compound; space group; system; observed; method; theoretical min. direct gap [eV]
Hg2MgSeTe2; P3m1, No. 156; -; -; DFT-r2SCAN; 0.230
K2In2IBr5; P1; -; -; evGW0@r2SCAN; 2.937
ordered PbHf0.5Zr0.5F6; C222, No. 21; -; -; DFT-HSE06; 6.545
Ca3Bi3As2PS3; Cm, No. 8; -; -; ωB97X; 5.351
CsGaSe3; Cc, No. 9; [100]–[010] shear strain: +3%; CsGaSe3 (P21/c): optical gap 2.17 eV (at an unstated temperature, by diffuse reflectance, on a powder); DFT-PBEsol; 1.730
GeTe2; P41212; -; -; evGW@r2SCAN; 1.866
Lu2S3; Pnma, No. 62; -; -; HSEsol; 1.423
KLiWO4; I-4, No. 82; -; -; GW (G0W0 from HSE06); 7.689
C8H10N2; P21/c, No. 14; -; -; evGW@r2SCAN; 10.62
cubic Ba2BiTaO6; Fm-3m, No. 225; at 2.5 GPa; Ba2BiTaO6 (R-3): band gap 3.2 eV (film, 40 nm, optical absorption); rev-vdW-DF2; 2.680
Na3Ba3As2Bi; P-62m, No. 189; at 4.5 GPa; -; DFT-r2SCAN; 1.065
Zn3SiS2F6; P-3m1, No. 164; -; -; HSE06+D3; 4.844
BiAlBr6; R-3, No. 148; -; -; TASK; 3.671
AuGaSe2; Ibam, No. 72; -; -; sX-LDA; 1.369
Li2LaYS4; I-4m2, No. 119; -; -; PBEsol+SOC; 2.101
LaZrSbO6; P312, No. 149; -; -; TASK; 4.729